First-principles data

compound & symmetry & functional & calculated least direct gap [eV] & lab value \\
\hline
strontium indium oxide (SrIn2O4) & Pnma & optB86b-vdW & 1.98 & band gap 3.8 eV (orthorhombic, powder, UV-vis diffuse reflectance) \\
mcconnellite (copper(I) chromite) & - & revPBE+D3 & 1.58 & smallest direct gap 3.24 eV (powder, 295 K, diffuse reflectance) \\